First-principles data

In experiments on CrSi2 (P6222), the band gap is 0.3 eV (approximate value). When hexagonal CrSi₂ is calculated with HSE06, the calculated maximum gap around the Fermi energy is 1.235 eV and the calculated energy separation between the highest filled and lowest empty states is 1.235 eV.
Measurements on undoped TeO3 (VF3-type rhombohedral (phase I, beta-TeO3), R-3c) find a band gap of 3.25 eV (powder). We ran HSE06 on a Ti_Te center in beta-TeO₃ (1 out of 8) and found that its calculated maximum gap around the Fermi energy is 2.227 eV, its calculated energy separation between the highest filled and lowest empty states is 0.447 eV, its net spin magnetisation per cell is 2 μB and its largest single-site spin moment (m_max) is 0.267 μB.
In experiments on undoped HgSe (F-43m), the band gap is 0.0 eV (zero-gap material). We ran mBEEF on a Mo_Hg center in cinnabar-type HgSe (space group P3₂21) (1 out of 12) (remark: doubtful: the moment doesn't fit the electron count, so bands are partly filled on this k-mesh) and found that its calculated maximum gap around the Fermi energy is 0.546 eV and its calculated energy separation between the highest filled and lowest empty states is 0.000 eV.
Measurements on Ba5Nb4O15 (P-3m1) find a band gap of 3.8 eV. When Ba5Nb4O15 (space group P-3m1) is calculated with N12-SX, the calculated maximum gap around the Fermi energy is 4.400 eV and the calculated energy separation between the highest filled and lowest empty states is 4.400 eV.
We ran HISS on a neutral Y vacancy in a sheet of YSiTe3 (40-atom cell) and found that its calculated maximum gap around the Fermi energy is 1.234 eV, its net spin magnetisation per cell is 3 μB and its largest single-site spin moment (m_max) is 0.289 μB.
When a Se_N center in CuBC₄N₄ (space group P4̄3m) (x_Se = 25%) is calculated with HSE06 (remark: doubtful: the cells may differ in a second way, such as a distortion that only some of them made, so their differences needn't come from the stated change), the calculated maximum gap around the Fermi energy is 2.634 eV and the calculated energy separation between the highest filled and lowest empty states is 0.000 eV.
We ran r2SCAN+D3(BJ) on a neutral Mgᵢ center in Mg₃Cd₃S₄Te₂ (space group Cm) (36-atom supercell) (remark: doubtful: a label or description may not fit the structure that was computed) and found that its calculated maximum gap around the Fermi energy is 0.655 eV and its calculated energy separation between the highest filled and lowest empty states is 0.000 eV.
When a Ga_Si center in Mg₃ZnSi₂O₈ (space group P3̄m1) (1 out of 6) is calculated with HSE06, the calculated maximum gap around the Fermi energy is 5.330 eV, the calculated energy separation between the highest filled and lowest empty states is 0.325 eV, the net spin magnetisation per cell is 1 μB and the largest single-site spin moment (m_max) is 0.199 μB.
When a neutral V_Sr center (12-fold site) in BaSr₈As₆ (space group R3̄) (30-atom supercell) is calculated with HSE06, the calculated maximum gap around the Fermi energy is 1.196 eV and the calculated energy separation between the highest filled and lowest empty states is 0.000 eV.
As measured, undoped WMoS4 (alloy, P63/mmc) has a band gap of 1.4 eV (photoluminescence at ambient conditions). We ran HSE12 on a Bi_S center (next to 3 Mo) in WMoS₄ (space group P6̄m2) (1 out of 16) and found that its calculated maximum gap around the Fermi energy is 0.912 eV, its calculated energy separation between the highest filled and lowest empty states is 0.039 eV, its net spin magnetisation per cell is 1 μB and its largest single-site spin moment (m_max) is 0.154 μB.
We ran r2SCAN+D3(BJ) on a neutral Sc_Y center (site 3 of 3) in Y₃Sc₅N₈ (space group P2/m) (32-atom supercell) and found that its calculated maximum gap around the Fermi energy is 0.370 eV and its calculated energy separation between the highest filled and lowest empty states is 0.370 eV.
When a N_Se center (site 2 of 2) in Pb₃S₂Se (space group Cm) (1 out of 6) is calculated with HSE06, the calculated maximum gap around the Fermi energy is 0.767 eV and the calculated energy separation between the highest filled and lowest empty states is 0.000 eV.
We ran GW (G0W0 from r2SCAN) on a neutral V_Nb center in Nb₆Mn₃O₁₁ (space group P3̄m1) (40-atom supercell) (remark: not the ground state; doubtful) and found that its calculated maximum gap around the Fermi energy is 0.508 eV and its calculated energy separation between the highest filled and lowest empty states is 0.508 eV.
As measured, Mg0.5Zn0.5O (alloy) has a band gap of 4.5 eV (film, metastable solid solution). When MgZnO2 (space group Pmc21) is calculated with LDA, the calculated maximum gap around the Fermi energy is 1.596 eV and the calculated energy separation between the highest filled and lowest empty states is 1.596 eV.
When InPS₃Se (space group P1) is calculated with rSCAN, the calculated maximum gap around the Fermi energy is 2.598 eV and the calculated energy separation between the highest filled and lowest empty states is 2.598 eV.
We ran r2SCAN on a neutral V_Br center in Tl₂MnCl₂Br₄ (space group I4/mmm) (36-atom supercell) and found that its calculated maximum gap around the Fermi energy is 0.299 eV and its calculated energy separation between the highest filled and lowest empty states is 0.299 eV.
We ran HSE06 on a Se_Te center in Cu₂ZnSiS₂Te₂ (space group C2) (1 out of 8) and found that its calculated maximum gap around the Fermi energy is 1.782 eV and its calculated energy separation between the highest filled and lowest empty states is 1.782 eV.
We ran HSE06 on a neutral V_Se center (site 2 of 2) in InAlSe₂ (space group R3m) (28-atom supercell) and found that its calculated maximum gap around the Fermi energy is 0.353 eV and its calculated energy separation between the highest filled and lowest empty states is 0.000 eV.
When a Li_Mg center (site 2 of 2) in Mg₃ZnO₄ (space group C2/c) (1 out of 12) is calculated with HSE06 (remark: doubtful: the k-mesh, or the interpolation on it, may be too coarse), the calculated maximum gap around the Fermi energy is 4.822 eV, the calculated energy separation between the highest filled and lowest empty states is 0.000 eV, the net spin magnetisation per cell is 0.500 μB and the largest single-site spin moment (m_max) is 0.048 μB.
We ran HISS on a N_O center in K₄IrO₄ (space group C2/m) (1 out of 16) and found that its calculated maximum gap around the Fermi energy is 2.874 eV, its calculated energy separation between the highest filled and lowest empty states is 2.874 eV, its net spin magnetisation per cell is 9 μB and its largest single-site spin moment (m_max) is 1.527 μB.
We ran r2SCAN+rVV10 on a neutral V_Pb center (next to 2 Se and 4 Te) in Pb₃Sn₃SeTe₅ (space group P2/m) (24-atom supercell) and found that its calculated maximum gap around the Fermi energy is 0.342 eV and its calculated energy separation between the highest filled and lowest empty states is 0.000 eV.
We ran SOGGA on stannite Ag₂ZnSnS₄ and found that its calculated maximum gap around the Fermi energy is 0.229 eV and its calculated energy separation between the highest filled and lowest empty states is 0.229 eV.
We ran WC on AgHgSI (space group Pmma) and found that its calculated maximum gap around the Fermi energy is 1.145 eV and its calculated energy separation between the highest filled and lowest empty states is 1.145 eV.
We ran HSE06 on a Sn_Ga center (site 1 of 2) in Ga₄Al₃P₇ (space group Imm2) (1 out of 8) and found that its calculated maximum gap around the Fermi energy is 1.932 eV and its calculated energy separation between the highest filled and lowest empty states is 0.000 eV.